ZrSeTe (C2/m) (+1.6% uniaxial strain along [100]) was studied in rVV10, where its volume per atom equals 29.2 Å^3/atom.
Within PET-OMAD-S (machine-learned potential), La2YSn (No. 123) is found to have a volume per atom of 28.7 Å^3/atom.
Within PBEsol, ScAlN2 (P4/nmm) is found to have a volume per atom of 9.9 Å^3/atom.
Within HSE06, Au3SbSe4 (I-42m) is found to have a volume per atom of 27.0 Å^3/atom.
Within r²SCAN, Ga2NP (No. 160) (+2% [1-100] uniaxial strain) is found to have a volume per atom of 15.8 Å^3/atom.
LaY2NC2 (No. 164) (under biaxial strain of -1% in the (0001) plane) was studied in LDA, where its volume per atom equals 15.9 Å^3/atom.
Within r²SCAN, Na2ZnSnS4 (I-42m) is found to have a volume per atom of 24.8 Å^3/atom.
Within WC, ordered Mg0.5Cd0.25Zn0.25Te (No. 115) is found to have a volume per atom of 32.7 Å^3/atom.
face-centered cubic iridium (under biaxial strain of -0.8% in the (111) plane) was studied in PBEsol, where its volume per atom equals 13.9 Å^3/atom. As measured, unstrained Ir (Fm-3m) has a volume of 14.15 Å³/atom (diffraction).
Within r²SCAN, ordered Mg0.5Hg0.5Se (No. 156) is found to have a volume per atom of 27.9 Å^3/atom.
Within PBEsol, ordered Ta1.5Nb0.5W (No. 123) is found to have a volume per atom of 16.9 Å^3/atom.
Within HSE06, ordered Sn0.375Ge0.625 (No. 215) is found to have a volume per atom of 27.3 Å^3/atom.
BeCd4Se3Te2 (No. 44) (under 1 GPa pressure) was studied in PET-OMat-S (machine-learned potential), where its volume per atom equals 28.8 Å^3/atom.
Within PET-OMAD-S+D3(BJ) (machine-learned potential), ZnSiPAs (I212121) is found to have a volume per atom of 19.4 Å^3/atom.
Within MACE-MPA-0 (machine-learned potential), Rh2ZnGe (No. 225) is found to have a volume per atom of 13.8 Å^3/atom.
tellurium trioxide (No. 167) (under biaxial strain of -3% in the (0001) plane) was studied in HSE06, where its volume per atom equals 11.0 Å^3/atom. In experiments on unstrained TeO3 (R-3c), the volume is 11.35 Å³/atom (diffraction).